DFT results

a FeB(001) slab (Pnma) (thickness t = 7.9 Å) was studied in GGA-PBEsol, where its net magnetic moment μ equals 0.80 μB/atom.
an ordered HgS0.5Se0.5(11-20) slab (P3m1) (thickness t = 8.5 Å) was studied in GGA-PBEsol, where its E_vac − E_VBM equals 5.53 eV.
Measurements on In0.5Ga0.5N (alloy, wurtzite, P63mc) find a band gap of 1.75 eV (film, 295 K, optical absorption). Within revPBE+D3(BJ), InGaN2 (P3m1) is found to have a calculated electronic band gap of 0.40 eV.
A neutral v(N) center in willemite-II Si3N4 (28-atom simulation cell, N-rich chemical potentials) was studied in GGA-PBEsol, where its E_f equals 5.36 eV.
Be2ZnCdSe3Te (Pmm2) was studied in SevenNet-l3i5 (machine-learned potential), where its average volume per atom equals 23.2 A^3/atom.
Within GGA-PBEsol, a neutral v(Zn) center (site 1 of 2) in CdHg2Zn2Te5 (Cm) (30-site supercell) is found to have a calculated largest gap near EF of 0.433 eV and a calculated ε(lowest unoccupied) − ε(highest occupied) of 0.000 eV.
Within HSE06@PBE, a Se(S) center (site 2 of 4) in HfSnS4 (P3m1) (on 1 of 16 sublattice sites) is found to have a calculated largest gap near EF of 1.841 eV and a calculated ε(lowest unoccupied) − ε(highest occupied) of 1.841 eV.
a Li2MgZrO4(100) slab (I-4m2) (thickness t = 4.2 Å) was studied in GGA-PBEsol, where its E_vac − E_VBM equals 5.38 eV.
Within PET-OMat-S (machine-learned potential), LiSc3 (Pm-3m) is found to have a ΔHf of 0.22 eV atom⁻¹.
ordered K0.5Rb0.5Au (Fm-3m) was studied in GGA-PBE, where its lattice constant a equals 8.225 Å, its D_calc equals 6.189 g/cc, its average nearest-neighbor distance ⟨dNN⟩ equals 3.562 Å and its minimum interatomic distance equals 3.562 Å.
a TaW(100) slab (Cmmm) (thickness t = 4.8 Å) was studied in r²SCAN, where its WF equals 3.63 eV.
a Pb3S2Se(010) slab (Immm) (thickness t = 6.0 Å) was studied in r2SCAN+rVV10, where its electron affinity χ equals 2.69 eV.